Simulation summary

With r²SCAN0, we obtain for trigonal AlRbSbH (P3m1) a calculated VBM–CBM gap of 3.30 eV.
Calculations on rhombohedral MoBa3O6 (R-3) with PET-OMat-S (machine-learned potential) (remark: without LO-TO splitting) yield an ω_max(Γ) of 678 cm^-1.
Calculations on orthorhombic NiBa2Si3 (Pmm2) with SevenNet-l3i5 (machine-learned potential) yield a formation energy of -0.43 eV/atom.
Calculations on rhombohedral InZn3ScO6 (R3m) with MACE-MPA-0 (machine-learned potential) yield a volume of 12.9 Å³/atom.
With r²SCAN+D3(BJ), we obtain for InGaSe2 (P3m1) (at 1 GPa) (remark: without LO-TO splitting) an ω_max(Γ) of 275 cm^-1.
With vdW-DF2, we obtain for orthorhombic PtIrFeV (Pmmm) (remark: doubtful) a D(E) averaged from about 0.2 eV below to about 0.2 eV above EF of 0.668 states/eV per atom, a mean magnitude of the group velocity on the Fermi surface of 3.244 10⁵ m/s, an electron spin polarization in an energy window around EF of -70.25 % and a maximum local spin moment of 2.885 μB.
With RS-DDH, we obtain for trigonal Al3GaAs4 (P3m1) a calculated lowest direct band-gap energy E_dir of 1.849 eV. As measured, Ga0.25Al0.75As (alloy, F-43m) has a smallest direct gap of 2.42 eV (300 K, Schottky barrier photoresponse).
Calculations on hexagonal Zn3LiPt2Zr3 (P-62m) with r²SCAN+SOC yield a D(E) averaged from about 0.2 eV below to about 0.2 eV above EF of 0.521 states/eV per atom.
Calculations on monoclinic Sn2Ge2PAs3 (C2) with HSE yield a volume of 24.5 Å³/atom.
Calculations on rhombohedral TiNBr (R-3m) (-2% uniaxial deformation along [11-20]) with HSE06+D3(BJ) yield a volume of 15.2 Å³/atom. Experiment gives unstrained TiNBr (Pmmn) a volume of 18.26 Å³/atom (diffraction).
With PBEsol+SOC, we obtain for rhombohedral NiIrNa2 (R3m) a net spin moment of 0.25 Bohr magnetons per atom.
Calculations on trigonal Al2NP (P3m1) with PET-MAD-S 1.6 (machine-learned potential) yield a minimum optical phonon frequency ω_min at the Γ point (imaginary modes negative) of 93.15 cm^-1.
Calculations on orthorhombic Al2B3N4As (Imm2) with PET-OMAD-S (machine-learned potential) yield a formation energy of -0.72 eV/atom.
With DFT-LDA, we obtain for rhombohedral AlSr (R-3m) a D(E) averaged from about 0.2 eV below to about 0.2 eV above EF of 0.657 states/eV per atom and a mean magnitude of the group velocity on the Fermi surface of 3.150 10⁵ m/s.
Calculations on tetragonal BiNaOTe (P4/nmm) with GGA-PBEsol yield a minimum optical phonon frequency ω_min at the Γ point (imaginary modes negative) of 18.15 cm^-1.
With GGA-PBEsol, we obtain for tetragonal Ga3B4P7 (I-4m2) (at a pressure of 6 GPa) a volume of 14.2 Å³/atom.